Calculated properties

crystal	symmetry	case	functional	volume per atom [Å³ per atom]	lab value
cubic Mg2Ge	-	-	CHGNet 0.3.0 (machine-learned potential)	22.1	-
theta-Ni2Si	-	-	GGA-PBE	11.0	volume = 10.22 Å³/atom (diffraction)
K5VO4	Pmmn	-	PBE+U	20.9	-
monoclinic FeNiP2I2	Pm, monoclinic	6 GPa	r²SCAN	18.1	-
CuO	P42/mmc	-	LDA	10.5	CuO (C2/c): volume = 10.11 Å³/atom (diffraction)
cubic KH	Fm-3m, cubic	-	r²SCAN	22.4	volume = 23.15 Å³/atom (diffraction)
orthorhombic Nb3WS8	Cmmm, orthorhombic	6 GPa	r²SCAN	19.0	-
hcp Y	P63/mmc, hexagonal	+0.75% [11-20] uniaxial strain	PET-OMat-S (machine-learned potential)	33.0	unstrained Y (P63/mmc): volume = 33.01 Å³/atom (diffraction)
TaMoS2Se2	P-6m2	-1.5% uniaxial strain along [1-100]	PBE+D3(BJ)	19.0	-
monoclinic CaMnTe2	C2/m, monoclinic	-0.75% [010] uniaxial strain	SevenNet-l3i5 (machine-learned potential)	28.9	-
SrRuO3	Cmcm	-	MACE-MPA-0 (machine-learned potential)	12.5	SrRuO3 (Pnma): volume = 12.08 Å³/atom (diffraction)
orthorhombic Hf2TiWO8	Pmmm, orthorhombic	+0.8% [100] uniaxial strain	GGA-PBEsol	11.7	-